First-principles data

* Ga6P5As in P3m1, selenium substitutional on phosphorus (Se_P) (site 1 of 5), substituted fraction x = 1/15: DFT (PBEsol) cell length a 3.894 angstrom, lattice constant c 18.99 angstrom, average distance from the dopant site to its 4 nearest neighbors 2.531 angstrom, relative change in mean atomic volume 1.456 %
* NbVB4 in Immm: r2SCAN meta-GGA (remark: doubtful: it includes the strain energy of another functional's geometry) enthalpy of formation -0.73 eV per atom
* CaMgGe in F-43m: WC hole effective mass (harmonic mean over directions) 1.007 m_0
* AgCuSn in I4/mmm, (100) surface, 6.2 Å film: DFT-LDA (remark: doubtful: the cells may differ in a second way, such as a distortion that only some of them made, so their differences needn't come from the stated change) work function Φ 4.51 eV
* ferroelectric LiNbO3 in R3c: SevenNet-0 (machine-learned potential) highest Γ-point phonon frequency of the simulation cell 837.4 cm^-1
* zinc-blende ZnS, bromine substitutional on sulfur (Br_S), substituted fraction x = 1/16: r2SCAN meta-GGA (remark: doubtful) energy of substitution 2.38 eV
* low cristobalite (SiO2): r2SCAN meta-GGA cell length a 4.991 angstrom, lattice constant c 6.932 angstrom; vs experiment: a = 4.97, c = 6.92 Å (α cristobalite)
* Ni3Fe, (111)-oriented film, ca. 8 Å thick: DFT (PBEsol) cell length a 4.932 angstrom, ⟨d_NN⟩ 2.417 angstrom, thickness excluding van der Waals radii 5.981 angstrom
* W4SeTe7 in P3m1, Fe substituting for W (site 2 of 4), 1 in 12: optB88-vdW (remark: doubtful: it includes the strain energy of another functional's geometry) energy of substitution 1.49 eV
* SrTiGeO5 in P21/c, neutral Sr vacancy, 32-atom cell: RPBE (remark: doubtful) cell spin magnetic moment 2 μ_B
* GeSiCSn in P3m1, (11-20)-oriented surface, film thickness 7.4 Å: r2SCAN meta-GGA CBM depth below vacuum 4.25 eV
* FeB4 in Pnnm: DFT-LDA enthalpy of formation -0.22 eV per atom
* ZrMoSe2Te2 in P3m1, antimony substitutional on selenium (Sb_Se) (next to 3 Zr), 25% Sb doping: MS2 DOS within ~0.4 eV of E_F 0.436 states/eV per atom
* rock-salt LaAs, (001)-oriented surface, film thickness 9.3 Å: DFT (PBE) surface energy γ 0.56 J m-2
* InGa2PSb2 in I-4m2, (100)-oriented surface, film thickness 8.5 Å: LAK CBM depth below vacuum 4.05 eV
* FeTi2S4 in C2/m, (001)-oriented surface, film thickness 10.0 Å: DFT (PBE) (remark: doubtful) DOS within ~0.2 eV of E_F 0.567 states/eV per atom
* PAsO4 in Pnma: HSE06@PBE calculated band-gap energy 6.49 eV
* Ga3AlIn2Sb6 in Cm: MACE-MPA-0 (machine-learned potential) (remark: doubtful: the cell and its end members may not have kept one structure) ΔH_mix relative to GaAlSb2 (Cm) and GaInSb2 (Cm) 5.114 meV per atom
* rock-salt PbSe in Fm-3m, arsenic substitutional on selenium (As_Se), substituted fraction x = 1/16: WC (remark: doubtful: it includes the strain energy of another functional's geometry) energy of substitution 1.69 eV
* wurtzite ZnTe in P63mc, (10-10) surface, 14.8 Å film: PBE0@PBE CBM depth below vacuum 2.81 eV; vs experiment: ZnTe (F-43m): electron affinity 3.53 eV
* ordered Sc0.5In0.5N in I4_1/amd: PET-MAD-S 1.6 (machine-learned potential) enthalpy of formation -1.06 eV per atom
* Ga2Al2N2AsP in P2, Sb substituting for P, 1 in 4: DFT (PBE) energy of substitution 2.02 eV
* TiGe3N4O2 in P1: MACE-MPA-0 (machine-learned potential) bulk modulus 48 GPa
* chalcopyrite AgInSe2 in I-42d, (110) surface, 10.9 Å film: r2SCAN meta-GGA ⟨d_NN⟩ 2.576 angstrom, extent of the slab's atomic coordinates along the surface normal 9.742 angstrom, minimum interatomic distance 2.494 angstrom